{"formula": "MgTiPt2 intermetallic", "sg": "Pmmn, no. 59", "case": "(102)-oriented surface", "xc": "DFT-r2SCAN", "vacuum work function [eV]": 4.1}
{"formula": "cadmium iodide Cd3I5", "sg": "C2/m, no. 12", "xc": "DFT-HSE06", "theoretical bandgap energy [eV]": 2.7}
{"formula": "UB2C", "sg": "R-3m, no. 166", "case": "Cu in dilute solid solution", "xc": "DFT-r2SCAN", "solution energy of Cu [eV]": 2.46, "solution energy of Cu at the solubility limit [eV]": 2.46, "ΔV_rel(Cu) [Å^3]": 10.6, "heat of solution at saturation minus that from the element [eV]": 0.00}
{"formula": "Cu5NaAs2S8", "sg": "Pm, no. 6", "case": "(110)-oriented surface", "xc": "DFT-r2SCAN", "remark": "may be polar", "E_surf [J/m²]": 0.3}
{"formula": "ZnHgSeS", "sg": "R3m, no. 160", "case": "(10-14)-oriented surface", "xc": "r2SCAN+rVV10", "E_surf [J/m²]": 0.5}
{"formula": "IrCu3", "sg": "P2/c", "xc": "DFT-r2SCAN", "ρ_calc [g cm⁻³]": 12.89, "atomisation energy per atom [eV atom⁻¹]": 4.67, "total DOS at the Fermi energy [per eV per atom]": 0.413}
{"formula": "niobium tin carbide Nb8Sn3C6", "sg": "P-6m2, no. 187", "xc": "r2SCAN+rVV10", "incompressibility [GPa]": 192}
{"formula": "TaCo5 intermetallic", "sg": "Pmmn, no. 59", "case": "(102)-oriented surface", "xc": "DFT-r2SCAN", "E_surf [J/m²]": 2.4}
{"formula": "alpha-scandium oxyhydroxide", "xc": "r2SCAN+rVV10", "area-averaged γ of the equilibrium crystal shape (ECS) [J/m²]": 1.26, "Wulff area fraction of the main facet family [%]": 30, "flatness of the equilibrium crystal habit": 1.2, "elongation of the equilibrium crystal shape": 1.03, "degree of sphericity of the equilibrium crystal habit": 0.93, "formation energy of a 5 nm nanoparticle [eV atom⁻¹]": -2.763}
{"formula": "actinium iridium carbide Ac3IrC4", "sg": "C2/m, no. 12", "case": "(100)-oriented surface", "xc": "r2SCAN+rVV10", "E_surf [J/m²]": 1.2}
{"formula": "lithium magnesium telluride Li6MgTe4", "sg": "Fd-3m, no. 227", "xc": "r2SCAN+rVV10", "volume per atom [Å³/atom]": 25}
{"formula": "Ca2AgGaTe4", "sg": "P21/m", "xc": "DFT-HSE06", "theoretical lowest direct bandgap [eV]": 1.68, "bandgap calculated with spin–orbit coupling (SOC) [eV]": 1.22}
{"formula": "Ni2TiIn intermetallic", "sg": "Pmma, no. 51", "case": "(001)-oriented surface, spin-paired calculation", "xc": "DFT-r2SCAN", "E_surf [J/m²]": 0.7}
{"formula": "LaBaNaSiO5", "sg": "Ima2, no. 46", "xc": "DFT-r2SCAN", "net magnetic moment μ [μB per atom]": 0.0}
{"formula": "tungsten molybdenum carbide W3MoC4", "sg": "Imm2, no. 44", "xc": "DFT-r2SCAN", "ΔEf [eV atom⁻¹]": -0.2}
{"formula": "ruthenium tantalum oxide RuTaO5", "sg": "P21/c, no. 14", "xc": "DFT-r2SCAN", "net magnetic moment μ [μB per atom]": 0.0}
{"formula": "ruthenium boride Ru2B", "sg": "P-6m2, no. 187", "xc": "DFT-r2SCAN", "volume per atom [Å³/atom]": 11}
{"formula": "Cu5Sn4", "sg": "Imm2", "xc": "DFT-r2SCAN", "volume per atom [Å³/atom]": 18}
{"formula": "Sn4GaMg2Cu9Te16", "sg": "P2, no. 3", "xc": "r2SCAN+rVV10", "incompressibility [GPa]": 52}
{"formula": "indium gallium nitride In8Ga3N11", "sg": "P21, no. 4", "xc": "DFT-r2SCAN", "hydrogenic donor binding energy [meV]": 5.5, "donor Bohr radius [angstrom]": 102.0, "effective static dielectric constant seen by a point charge": 12.9}
{"formula": "Al9Mg7Sr2BaCsN16", "sg": "P1, no. 1", "xc": "r2SCAN, harmonic", "frequency of the lowest-lying optic mode at the Brillouin-zone centre (r²SCAN, imaginary taken as negative) [cm-1]": 64, "highest q = 0 phonon frequency from the analytic part of the r2SCAN dynamical matrix [cm-1]": 826, "lowest cell-doubling phonon frequency (r2SCAN, negative if imaginary) [cm-1]": 52, "largest imaginary phonon frequency (r2SCAN, given as negative, 0 if none) [cm-1]": 0, "highest lattice vibrational frequency from the r2SCAN meta-GGA [cm-1]": 855, "avg. phonon freq. (DFT, r2SCAN) [cm-1]": 413}
{"formula": "CaY2Ir2GeSi2", "sg": "Cmcm", "xc": "DFT-r2SCAN", "modulus of rigidity [GPa]": 70, "Young modulus [GPa]": 171}
{"formula": "bismuth niobate", "sg": "Cmc21, no. 36", "xc": "DFT-r2SCAN", "volume per atom [Å³/atom]": 14, "experimental value": "BiNbO4 (P-1): volume = 13.55 Å³/atom (diffraction)"}
{"formula": "BaFe2Al9 intermetallic", "sg": "P6/mmm, no. 191", "xc": "DFT-r2SCAN", "volume per atom [Å³/atom]": 18}